Simulation summary

## TiAg2 [P4/nmm, no. 129]
DFT (PBEsol) results
formation energy per atom: -0.05 eV per atom

## Ga4AlBN6 [R3, no. 146], at p = 2 GPa
r²SCAN+D4 results
cell volume per atom: 10.0 Å^3/atom

## BaAu2O4 [I41/a], +2.4% uniaxial strain along [001], other dimensions held
r2SCAN meta-GGA results
static relative permittivity: 10.7

## AlAsO4 [P21]
MACE-MPA-0 (machine-learned potential) results
remark: without LO-TO splitting
ω_max(Γ): 1051 cm-1

## InGa3As4 [P-4m2]
GFN1-xTB (tight binding) results
cell volume per atom: 24.3 Å^3/atom

## ZrTa2Rh9 [P-3m1, no. 164], under uniaxial strain of +2% in the [11-20] direction
r²SCAN+SOC results
density of states within about 0.4 eV of the Fermi energy: 0.652 states/eV per atom

## Li2ReBr4Cl2 [P-1, no. 2]
PET-OMat-S (machine-learned potential) results
remark: not the ground state; doubtful: it includes the strain energy of another functional's geometry
energy of mixing ΔE_mix (reference states: Li2ReCl6 and Li2ReBr6, both in space group R-3): 0.608 meV per atom

## ordered Rb2Sr2As0.5P0.5Bi [I4mm, no. 107]
r²SCAN+SOC results
remark: doubtful
hole effective mass m_h* harmonically averaged over directions: 0.642 m_e

## Pt4Pd6LiCu [I4/mmm, no. 139]
r²SCAN+SOC results
calculated electronic band gap: 0.00 eV

## NaBO2 (sodium metaborate) [Cmc21, no. 36], under uniaxial strain of -3% in the [010] direction
HSE06 hybrid DFT results
cell volume per atom: 13.2 Å^3/atom
measured: unstrained NaBO2 (R-3c): volume 11.08 Å³/atom (diffraction)

## ordered ScSe0.5S0.5 [R3m, no. 160]
SCAN+rVV10 results
density of states within about 0.2 eV of the Fermi energy: 0.469 states/eV per atom
average electron speed at the Fermi level: 2.965 10⁵ m/s

## Ru5Ni [P4/mmm, no. 123], with the lattice vectors of Fe5Ni
r²SCAN-L results
calculated electronic band gap: 0.00 eV